With DFT-PBE, we obtain for Al substituting for Zn (site 2 of 2) in CdZn2Se3 [P3m1] (25% Al) a unit-cell edge length a of 4.225 Å, a c lattice constant of 10.16 Å, an average distance from the dopant site to its 4 nearest neighbors of 2.520 Å and a relative change in mean atomic volume of 2.828 %.
Calculations on a two-dimensional (2D) nanosheet of rhombohedral Sb$_2$SeTe$_2$ [R3m] (1 layer) with hybrid DFT (HSE06) (remark: doubtful) yield a valence band maximum below the vacuum level of 5.19 eV.
With DFT-PBE, we obtain for a germanium-on-aluminum substitution in hexagonal Al$_3$Zr$_{10}$Sb$_3$ [P$\bar{6}$2m] (1 in 6) an electronic density of states near the Fermi level (within about 0.4 eV) of 0.662 states/eV per atom.
With DFT (r2SCAN), we obtain for Y_Ca in tetragonal ordered Ba0.5Ca0.5WO4 [I-4] (1 in 4) a M$_{tot}$ per cell of 1 μ_B and a maximum site-projected spin moment of 0.146 μ_B.
With GFN1-xTB (tight binding), we obtain for zinc-blende InP [F-43m] a volume of 26.7 Å3/atom. Experimentally, it has a volume of 25.41 Å³/atom (diffraction).
With PET-OMat-S (machine-learned potential), we obtain for tetragonal Zr$_2$CN [P4/mmm] a volume of 12.6 Å3/atom.
With PBE+D3(BJ), we obtain for a gallium-on-lead substitution (site 1 of 5) in tetragonal Pb$_5$Zn$_3$O$_8$ [P4mm] (1 in 10) a unit-cell edge length a of 4.000 Å, a c lattice constant of 17.81 Å, an average distance from the dopant site to its 4 nearest neighbors of 2.010 Å and a relative change in mean atomic volume of -2.435 %.
With MACE-MPA-0 (machine-learned potential), we obtain for hexagonal Pd$_6$Ge$_2$Si [P$\bar{6}$2m] (remark: without LO-TO splitting) a maximum zone-center phonon frequency (no LO-TO splitting) of 337 cm^-1.
With DFT-PBE, we obtain for wurtzite indium(III) antimonide (remark: doubtful: it includes the strain energy of another functional's geometry) a ΔE$_f$ of -0.10 eV/atom. Experiment gives InSb (zincblende, F-43m) a formation enthalpy of -30.5 kJ/mol (300 K).
With DFT-PBE, we obtain for tetragonal Hf$_2$GeSiO$_8$ [I$\bar{4}$] a computed largest spacing between adjacent energy levels near the Fermi level of 4.289 eV and a computed HOMO-LUMO energy gap ΔE$_{HL}$ of 4.289 eV.
With DFT-PBE, we obtain for marcasite iron ditelluride [Pnnm] (remark: doubtful: the gap is so narrow that the bands may be crossed or inverted) a computed energy band gap of 0.10 eV. As measured, it has a band gap of 0.35 eV (electrical transport).
Calculations on neutral sulfur on the zinc site (site 5 of 5) in monoclinic ZnS (zinc sulphide) [Cm] (30-atom cell) with DFT (r2SCAN) yield a computed largest spacing between adjacent energy levels near the Fermi level of 1.317 eV and a computed HOMO-LUMO energy gap ΔE$_{HL}$ of 1.317 eV. When undoped ZnS (phase not stated) is measured, the band gap is 3.66 eV (direct, bulk).
Calculations on a neutral palladium-site vacancy in trigonal NiPdCo [P3m1] (27-atom cell) with DFT-PBEsol yield an electronic density of states near the Fermi level (within about 0.4 eV) of 1.228 states/eV per atom, a spin polarisation near the Fermi level of -65.74 %, a M$_{tot}$ per cell of 25.21 μ_B and a maximum site-projected spin moment of 1.915 μ_B.
With DFT-PBE, we obtain for the (100) surface plane of monoclinic Al$_4$CuRu [P2$_1$/m] (4.1 Å film) a computed energy band gap of 0.00 eV.
Calculations on Si substituting for N in Li3BN2 [I41/amd] (1 in 8) with PBE0 (remark: doubtful) yield a computed largest spacing between adjacent energy levels near the Fermi level of 1.445 eV, a M$_{tot}$ per cell of 0.000 μ_B and a maximum site-projected spin moment of 0.001 μ_B.
Calculations on an indium-on-barium substitution in tetragonal ZrNbBa$_2$O$_6$ [P4/mmm] (1 in 8) with DFT-PBEsol yield a substitution energy E$_{sub}$ of 3.76 eV.
Calculations on the (11$\bar{2}$0) surface plane of rhombohedral CaBaF$_4$ [R$\bar{3}$m] (6.2 Å film) with PBE0@PBE yield a computed lowest direct bandgap of 7.945 eV.
With DFT-PBEsol, we obtain for an indium-on-germanium substitution in tetragonal GeSiO$_4$ [I4$_1$md] (1 in 6) a unit-cell edge length a of 6.162 Å, a c lattice constant of 5.650 Å, an average distance from the dopant site to its 6 nearest neighbors of 2.049 Å and a relative change in mean atomic volume of 3.522 %.
With rev-vdW-DF2, we obtain for Ge4SSe3 [Pm] a ΔE$_f$ of -0.34 eV/atom.
Calculations on the neutral hydrogen interstitial in orthorhombic LaSb$_2$ (lanthanum diantimonide) [Cmce] (24-atom cell, Sb-rich) with DFT-PBE (remark: doubtful) yield a formation enthalpy of 0.23 eV.
With DFT-PBE, we obtain for the (100) surface plane of orthorhombic CSi$_3$ [Fmm2] (6.8 Å film) a valence band maximum below the vacuum level of 4.94 eV.
With DFT (LDA), we obtain for the (001) surface plane of tetragonal CuHfGe [I4/mmm] (20.0 Å film) an electronic density of states near the Fermi level (within about 0.2 eV) of 0.388 states/eV per atom.
Calculations on monoclinic Al$_2$InSc$_3$N$_6$ [C2/m] with r2SCAN0 yield a computed energy band gap of 3.53 eV.
With DFT-PBEsol, we obtain for orthorhombic TaVS$_4$ [Cmmm] a volume of 18.3 Å3/atom.